According to r2SCAN, Ba₃TeO₆ (C2/c) has a cell volume per atom of 16.5 Å3/atom. According to r2SCAN, the sodium titanium molybdenum oxide Na₂TiMo₃O₁₂ (R3) has a cell volume per atom of 12.4 Å3/atom. At the r2SCAN level, PbHfO3 (R3c) shows a cell volume per atom of 14.2 Å3/atom. In experiments on PbHfO3 (Pbam), the volume is 13.97 Å³/atom (diffraction). At the r2SCAN level, the calcium technetium ruthenium phosphide CaTcRuP₂ (I4̄m2) shows a cell volume per atom of 16.4 Å3/atom.